BeCdSn₂P₄ [I4̄, tetragonal] by CAM-B3LYP → theoretical energy band gap 4.03 eV
Mg₃Cd₃S₄Te₂ [P3m1, trigonal] by HSE06 → theoretical energy band gap 1.36 eV
potassium antimonide [P6₃/mmc, hexagonal] by r2SCAN50 → theoretical energy band gap 2.64 eV; vs measured: band gap = 1.1 eV (hexagonal, Na3As type, n-type)
Mg₄Cd₂TeSe₅ [P1, triclinic] by PBEsol → theoretical energy band gap 1.60 eV
TiPt₂Ni [I4̄m2, tetragonal] by r²SCAN → theoretical energy band gap 0.00 eV
2H-vanadium ditelluride [P6₃/mmc, hexagonal], lattice fixed to that of MoTe₂ by r²SCAN → theoretical energy band gap 0.29 eV
Ba₂Zn₄AlGaGe₂ [Amm2, orthorhombic], lattice fixed to that of Ba₂Zn₄AlGaSn₂ by BEEF-vdW → theoretical energy band gap 0.00 eV
pyrite-type GeN2 [Pa-3] by GW (G₀W₀@HSE06) → theoretical energy band gap 4.18 eV
MgAl₂B₂O₇ [R32, rhombohedral] by r²SCAN → theoretical energy band gap 5.38 eV
NbPtMo₂S₈ [P6̄m2, hexagonal] by LDA → theoretical energy band gap 0.00 eV
1T-hafnium disulfide, -0.75% uniaxial strain parallel to [112̄0] by HSE06+D3(BJ) → theoretical energy band gap 1.80 eV; vs measured: unstrained HfS2 (1T layered, P-3m1): band gap = 2.0 eV
K₂HOCl [P2₁/m, monoclinic], +2% uniaxial strain parallel to [001] by HSE06 → theoretical energy band gap 5.46 eV
aluminum antimonide [P6₃/mmc, hexagonal], biaxially strained by +2% in the (0001) plane, cell otherwise fixed by HSEsol → theoretical energy band gap 0.00 eV; vs measured: unstrained AlSb (phase not stated): band gap = 1.6 eV (indirect, conduction minimum at X)
YFe₂S₃ [P3̄m1, trigonal] by PBEsol+SOC (remark: not the ground state) → theoretical energy band gap 0.00 eV
GaPSSe3 [P1], +0.5% biaxial strain in the (001) plane by r²SCAN → theoretical energy band gap 1.98 eV
LaBi₂As [C2/m, monoclinic] by SOGGA11 → theoretical energy band gap 0.00 eV
aluminum nitride [F4̄3m, cubic] by optB88-vdW → theoretical energy band gap 3.48 eV; vs measured: band gap = 5.34 eV (zinc blende, indirect)
Ta₃In [P4/mmm, tetragonal], uniaxial ε_[001] = +2.4%, ε_⊥ = 0 by LDA → theoretical energy band gap 0.00 eV
LaCu₂InO₄ [P3̄m1, trigonal], (0001) biaxial strain, ε = -1.5% by HSE06 → theoretical energy band gap 1.70 eV
Zr2SSeTe2 [P3m1], +1% uniaxial strain along [11-20], other dimensions held by vdW-DF3-opt2 → theoretical energy band gap 0.00 eV
rock-salt strontium oxide, uniaxial ε_[111] = -2.4%, ε_⊥ = 0 by r²SCAN → theoretical energy band gap 3.75 eV; vs measured: unstrained SrO (Fm-3m): band gap = 5.8 eV
Sr₄GeTeI₂ [P2/m, monoclinic], -1.5% uniaxial strain parallel to [100] by r2SCAN+D3(BJ) → theoretical energy band gap 0.40 eV
MgSbSeSI [C2/m, monoclinic] by r2SCAN+SOC → theoretical energy band gap 1.33 eV
stannite copper cadmium tin sulfide, +1.2% uniaxial strain parallel to [100] by HSE06 → theoretical energy band gap 1.17 eV; vs measured: unstrained Cu2CdSnS4 (tetragonal, I-42m): band gap = 1.39 eV